{"compound": "MnFeNi2", "space_group": "#47", "system": "(110) surface plane, 8.3 Å thick layer", "method": "WC", "work function [eV]": 4.69}
{"compound": "Ta2C", "system": "(11-20) film, about 8 Å thick, with Hf for the outermost Ta", "method": "DFT-PBEsol", "work function [eV]": 3.28}
{"compound": "hexagonal close-packed Zr", "system": "(10-11) surface plane, 4.9 Å thick layer", "method": "DFT-PBE", "remark": "doubtful: the cells may differ in a second way, such as a distortion that only some of them made, so their differences needn't come from the stated change", "work function [eV]": 3.82, "experiment": "Zr (P63/mmc): work function = 4.05 eV (photoelectric measurement)"}
{"compound": "Ta2PdS6", "space_group": "#12", "system": "ultrathin sheet, 2L", "method": "PBE+D3(BJ)", "work function [eV]": 5.52}
{"compound": "MoGeSi", "space_group": "#11", "system": "(010) surface plane, 6.8 Å thick layer", "method": "DFT-PBE", "work function [eV]": 4.55}
{"compound": "CoNi2Si6", "space_group": "P-3m1", "system": "(11-20) surface, 5.6 Å film", "method": "DFT-PBE", "work function [eV]": 4.79}
{"compound": "Co3Ag", "space_group": "#139", "system": "(100) surface plane, 5.5 Å thick layer", "method": "DFT-PBE", "work function [eV]": 4.56}
{"compound": "Zr5CN4", "space_group": "#139", "system": "(110) surface plane, 4.6 Å thick layer", "method": "DFT-PBE", "work function [eV]": 2.51}
{"compound": "ordered W0.5Mo0.5Si2", "space_group": "#12", "system": "(100) surface plane, 15.7 Å thick layer", "method": "DFT-PBE", "work function [eV]": 4.48}
{"compound": "AuSn2", "space_group": "Pbca", "system": "(100) surface, 3.5 Å film", "method": "DFT-PBEsol", "work function [eV]": 4.47}
{"compound": "TiN", "space_group": "#194", "system": "(10-10) surface plane, 5.0 Å thick layer", "method": "DFT-r2SCAN", "work function [eV]": 3.50, "experiment": "TiN (Fm-3m): work function = 4.7 eV"}
{"compound": "MgTiB4", "space_group": "#191", "system": "(11-20) surface plane, 9.0 Å thick layer", "method": "DFT-PBEsol", "work function [eV]": 4.51}
{"compound": "VNbC2", "space_group": "#166", "system": "(10-10) surface plane, 5.3 Å thick layer", "method": "BLYP", "work function [eV]": 3.67}
{"compound": "hexagonal close-packed Ru", "system": "(0001) surface plane, 8.5 Å thick layer", "method": "DFT-PBEsol", "work function [eV]": 5.16, "experiment": "work function = 5.4 eV (hcp, single crystal, (0001) face)"}
{"compound": "K", "system": "thin (110)-oriented layer, approx. thickness 11 Å, Cs instead of the outermost K", "method": "DFT-PBE", "work function [eV]": 2.21}
{"compound": "W2Mo", "space_group": "#69", "system": "(010) surface plane, 8.9 Å thick layer", "method": "DFT-PBEsol", "work function [eV]": 4.87}
{"compound": "InC", "space_group": "#194", "system": "(0001) surface plane, 12.5 Å thick layer", "method": "revPBE+D3(BJ)", "work function [eV]": 4.19}
{"compound": "Sc2Pt3Si2", "space_group": "#55", "system": "(010) surface plane, 13.0 Å thick layer", "method": "DFT-PBEsol", "work function [eV]": 3.73}
{"compound": "TiMoN2", "space_group": "#187", "system": "(11-20) surface plane, 7.0 Å thick layer", "method": "RPBE", "work function [eV]": 3.09}
{"compound": "Hf3Sb", "space_group": "#194", "system": "(0001) surface plane, 5.1 Å thick layer", "method": "DFT-PBE", "work function [eV]": 4.01}
{"compound": "NbSe2", "space_group": "#194", "system": "ultrathin sheet, 3L", "method": "PBE+D3(BJ)", "work function [eV]": 4.99}
{"compound": "RuNiSi2", "space_group": "#31", "system": "(100) surface plane, 7.5 Å thick layer", "method": "r²SCAN+rVV10", "work function [eV]": 4.73}
{"compound": "rock-salt SnSe", "space_group": "#225", "system": "(110) surface plane, 10.5 Å thick layer", "method": "r²SCAN+rVV10", "work function [eV]": 4.15, "experiment": "SnSe (Pnma): work function = 3.9 eV"}
{"compound": "NiSi2", "space_group": "#225", "system": "(111) surface plane, 15.7 Å thick layer", "method": "DFT (LDA)", "work function [eV]": 4.79, "experiment": "NiSi2 (Fm-3m): work function = 5.03 eV"}
{"compound": "Ti2HfCN2", "space_group": "#164", "system": "(10-10) surface plane, 8.0 Å thick layer", "method": "DFT (LDA)", "work function [eV]": 4.25}
{"compound": "NiCu5", "space_group": "C2/m", "system": "(100) surface, 8.2 Å film", "method": "DFT-PBEsol", "work function [eV]": 4.96}
{"compound": "ZrSnTe", "space_group": "#129", "system": "(100) surface plane, 10.3 Å thick layer", "method": "DFT-PBE", "work function [eV]": 4.31}
{"compound": "TiPtSi2", "system": "thin (010)-oriented layer, approximately 9 Å thick, indexed in the unit cell of the ordered structure", "method": "DFT-r2SCAN", "work function [eV]": 4.84}
{"compound": "AuCu2", "space_group": "#164", "system": "(11-20) surface plane, 5.4 Å thick layer", "method": "DFT-PBE", "work function [eV]": 4.74}
{"compound": "Li2Si", "space_group": "R-3m", "system": "(11-20) surface, 4.3 Å film", "method": "DFT-PBEsol", "work function [eV]": 3.09}
{"compound": "ordered W0.4Mo0.6", "space_group": "#12", "system": "(100) surface plane, 10.5 Å thick layer", "method": "DFT-PBE", "work function [eV]": 4.10}
{"compound": "orthorhombic IrSi", "system": "(001) surface plane, 6.3 Å thick layer", "method": "DFT-PBEsol", "work function [eV]": 4.96, "experiment": "IrSi (Pnma): work function = 5.08 eV (photoemission in UHV)"}